Computed values

PBE+U predicts that Li2MnVF10 [P-1, #2] has a lattice constant a of 5.637 Å, a lattice constant b of 5.682 Å and a lattice constant c of 7.287 Å. DFT-r2SCAN predicts that A15 V3Ge [Pm-3n] has a lattice constant a of 4.740 Å, a density of 7.032 g/cm³ and a mean distance to the nearest neighbour of 2.440 Å. Experimentally, V3Ge (Pm-3n) has a = 4.763 Å (A15). rVV10 predicts that GeIn3SbSe7 [P3m1, #156] ((0001) in-plane biaxial strain of -1.5%) has a lattice constant a of 4.015 Å, a lattice constant c of 22.41 Å, a density of 5.794 g/cm³, a mean distance to the nearest neighbour of 2.777 Å, a shortest distance from Ge to its first shell of neighbours of 2.839 Å and a longest distance from Ge to its first shell of neighbours of 2.856 Å. DFT-PBEsol predicts that Ti2TaWAl8 [Imm2] has a lattice constant a of 3.884 Å, a lattice constant b of 7.878 Å, a lattice constant c of 12.11 Å, a density of 6.063 g/cm³, a mean distance to the nearest neighbour of 2.678 Å and a shortest distance from Ta to its first shell of neighbours of 2.714 Å. DFT-PBEsol predicts that InGaNAs [P3m1, #156] (+2.4% uniaxial strain parallel to [11-20]) has a lattice constant a of 3.744 Å, a lattice constant c of 12.38 Å, a density of 5.949 g/cm³, a mean distance to the nearest neighbour of 2.193 Å, a shortest distance from As to its first shell of neighbours of 2.364 Å and a longest distance from As to its first shell of neighbours of 2.673 Å. PBE+D3(BJ) predicts that WReSe4 [P-6m2, #187] (under an applied pressure of 1 GPa) has a lattice constant a of 3.248 Å, a lattice constant c of 12.60 Å, a density of 9.895 g/cm³, a mean distance to the nearest neighbour of 2.528 Å, a shortest distance from Re to its first shell of neighbours of 2.525 Å and a longest distance from Re to its first shell of neighbours of 2.525 Å. DFT-PBEsol predicts that HfMoC [P3m1] has a lattice constant a of 3.104 Å, a lattice constant c of 4.959 Å, a density of 11.49 g/cm³ and a mean distance to the nearest neighbour of 2.167 Å. DFT-PBE predicts that CaHfO2S [P4/mmm, #123] (under an applied pressure of 3 GPa) has a lattice constant a of 4.053 Å, a lattice constant c of 5.088 Å, a density of 5.616 g/cm³, a mean distance to the nearest neighbour of 2.298 Å, a shortest distance from O to its first shell of neighbours of 2.026 Å and a longest distance from O to its first shell of neighbours of 2.026 Å. DFT-r2SCAN predicts that In4GaAlN6 [Cm, #8] (-1.2% uniaxial strain parallel to [100]) has a lattice constant a of 5.837 Å, a lattice constant b of 10.30 Å, a lattice constant c of 5.499 Å, a density of 6.429 g/cm³, a mean distance to the nearest neighbour of 1.994 Å and a shortest distance from Ga to its first shell of neighbours of 1.946 Å. DFT-r2SCAN predicts that Mg3ZnCd2S3Se3 [Cm, #8] (-3% uniaxial strain parallel to [010]) has a lattice constant a of 7.225 Å, a lattice constant b of 12.00 Å, a lattice constant c of 7.205 Å, a density of 3.954 g/cm³, a mean distance to the nearest neighbour of 2.451 Å and a shortest distance from S to its first shell of neighbours of 2.353 Å. DFT-PBEsol predicts that TaWMo4P6 [Pmm2, #25] has a lattice constant a of 3.216 Å, a lattice constant b of 9.613 Å, a lattice constant c of 5.580 Å, a density of 8.994 g/cm³, a mean distance to the nearest neighbour of 2.443 Å and a shortest distance from P to its first shell of neighbours of 2.435 Å. DFT-PBEsol gives TiMoN2 [P-6, #174] ((0001) in-plane biaxial strain of +4.5%) a lattice constant a of 5.287 Å, a lattice constant c of 5.444 Å, a density of 6.495 g/cm³, a mean distance to the nearest neighbour of 2.058 Å, a shortest distance from N to its first shell of neighbours of 2.018 Å and a longest distance from N to its first shell of neighbours of 2.144 Å. DFT-PBEsol gives Cd3ZnSe4 [P3m1, #156] a lattice constant a of 4.216 Å, a lattice constant c of 13.90 Å, a density of 5.575 g/cm³ and a mean distance to the nearest neighbour of 2.563 Å. DFT-PBEsol gives SrMnCO2 [Pmmm] (+2% uniaxial strain along [100]) a lattice constant a of 3.765 Å, a lattice constant b of 3.862 Å, a lattice constant c of 3.935 Å, a density of 5.414 g/cm³, a mean distance to the nearest neighbour of 2.072 Å and a shortest distance from O to its first shell of neighbours of 1.931 Å. DFT-r2SCAN predicts that Hf3NbO8 [Pm-3m, #221] (under an applied pressure of 4.5 GPa) has a lattice constant a of 4.995 Å, a density of 10.08 g/cm³ and a mean distance to the nearest neighbour of 2.161 Å. DFT-PBE predicts that thortveitite-type Zn2P2O7 (under an applied pressure of 3 GPa) has a lattice constant a of 6.596 Å, a lattice constant b of 8.326 Å, a lattice constant c of 4.528 Å, a density of 4.205 g/cm³, a mean distance to the nearest neighbour of 1.628 Å and a mean distance from the P site to its 4 nearest neighbours of 1.546 Å. When Zn2P2O7 (α, C2/c) at ambient pressure is measured, the density is 4.1 g/cm³ (directly measured density). DFT-r2SCAN gives Al4PAs3 [Pmm2] (+0.75% biaxial strain in the (001) plane) a lattice constant a of 4.007 Å, a lattice constant b of 8.019 Å, a lattice constant c of 5.579 Å, a density of 3.369 g/cm³, a mean distance to the nearest neighbour of 2.423 Å and a shortest distance from Al to its first shell of neighbours of 2.387 Å. PBE+U predicts that SrFe2Mn2O8 [R-3, #148] has a lattice constant a of 4.928 Å and a lattice constant c of 25.30 Å. DFT-PBE gives L12 Fe3Ni [Pm-3m] a lattice constant a of 3.594 Å, a density of 8.089 g/cm³ and a mean distance to the nearest neighbour of 2.542 Å. DFT-PBE gives β-CoGa a lattice constant a of 2.891 Å, a density of 8.845 g/cm³ and a mean distance to the nearest neighbour of 2.503 Å. As measured, it has a = 2.88 Å (CsCl type). DFT-PBE predicts that Ni4MnC2P [I4/mcm, #140] has a lattice constant a of 5.107 Å and a lattice constant c of 11.83 Å. DFT-r2SCAN gives LuTa3O9 [P21/m] (-0.75% biaxial strain in the (100) plane) a lattice constant a of 5.232 Å, a lattice constant b of 7.366 Å, a lattice constant c of 8.168 Å, a density of 9.102 g/cm³, a mean distance to the nearest neighbour of 1.956 Å and a shortest distance from Lu to its first shell of neighbours of 2.277 Å. PBE+D3(BJ) predicts that SbVS4 [P63/mmc, #194] (ferromagnetically ordered) has a lattice constant a of 3.400 Å, a lattice constant c of 23.19 Å, a density of 4.305 g/cm³ and a mean distance to the nearest neighbour of 2.509 Å. DFT-PBE predicts that MgCu2 [I4/mmm, #139] has a lattice constant a of 3.122 Å, a density of 5.813 g/cm³, a mean distance to the nearest neighbour of 2.596 Å and a shortest distance from Cu to its first shell of neighbours of 2.530 Å. As measured, MgCu2 (Fd-3m) has a density of 5.7924 g/cm³ (single crystal, 200 K). DFT-PBE predicts that RhSi [P21/c, #14] (-3.6% uniaxial strain parallel to [001]) has a lattice constant a of 4.646 Å, a lattice constant b of 4.663 Å, a lattice constant c of 5.434 Å, a density of 8.180 g/cm³, a mean distance to the nearest neighbour of 2.411 Å and a shortest distance from Si to its first shell of neighbours of 2.411 Å. Measurements on RhSi (P21/c) find a = 4.589, b = 4.573, c = 5.524 Å (powder, on the paper's own axes). Measurements on unstrained RhSi (B20, P213) find a density of 8.5 g/cm³ (X-ray density). DFT-PBE gives InGaPSb [P3m1, #156] ((0001) in-plane biaxial strain of +1.2%) a lattice constant a of 4.341 Å, a lattice constant c of 7.031 Å, a density of 4.880 g/cm³, a mean distance to the nearest neighbour of 2.530 Å, a shortest distance from Sb to its first shell of neighbours of 2.677 Å and a longest distance from Sb to its first shell of neighbours of 2.872 Å. DFT-r2SCAN gives Ti2NbN3 [I4/mmm, #139] ((001) in-plane biaxial strain of +2.25%) a lattice constant a of 3.116 Å, a lattice constant c of 12.76 Å, a density of 6.181 g/cm³, a mean distance to the nearest neighbour of 2.097 Å, a shortest distance from Nb to its first shell of neighbours of 2.165 Å and a longest distance from Nb to its first shell of neighbours of 2.203 Å. PBE+D3(BJ) gives FeZnAsCl [Cm, #8] ((001) in-plane biaxial strain of -1.2%) a lattice constant a of 14.62 Å, a lattice constant b of 3.987 Å, a lattice constant c of 6.820 Å, a density of 4.371 g/cm³, a mean distance to the nearest neighbour of 2.369 Å and a shortest distance from Cl to its first shell of neighbours of 2.408 Å. DFT-PBE gives La5Fe2Co17 [R-3m, #166] a lattice constant a of 5.099 Å and a lattice constant c of 48.20 Å. DFT-r2SCAN predicts that ellisite (Tl3AsS3) (under an applied pressure of 4 GPa) has a lattice constant a of 9.303 Å, a lattice constant c of 6.812 Å, a density of 7.651 g/cm³, a mean distance to the nearest neighbour of 2.567 Å, a shortest distance from S to its first shell of neighbours of 2.242 Å and a longest distance from S to its first shell of neighbours of 2.242 Å. Experimentally, Tl3AsS3 (R3m) at ambient pressure has a = 9.571, c = 6.989 Å (single crystal, single-crystal diffraction). Experimentally, Tl3AsS3 (ellisite, R3m) at ambient pressure has a density of 7.04 g/cm³ (X-ray density, X-ray diffraction). DFT-PBE gives Hf2TiMoSi4 [Pmmm, #47] (under an applied pressure of 6 GPa) a lattice constant a of 3.666 Å, a lattice constant b of 4.487 Å, a lattice constant c of 7.485 Å, a density of 8.270 g/cm³, a mean distance to the nearest neighbour of 2.584 Å and a shortest distance from Si to its first shell of neighbours of 2.537 Å. DFT-PBEsol predicts that Mn3AgN [P-4m2, #115] ((001) in-plane biaxial strain of -1%) has a lattice constant a of 3.870 Å, a lattice constant c of 3.812 Å, a density of 8.337 g/cm³, a mean distance to the nearest neighbour of 2.070 Å, a shortest distance from Ag to its first shell of neighbours of 2.666 Å and a longest distance from Ag to its first shell of neighbours of 2.768 Å.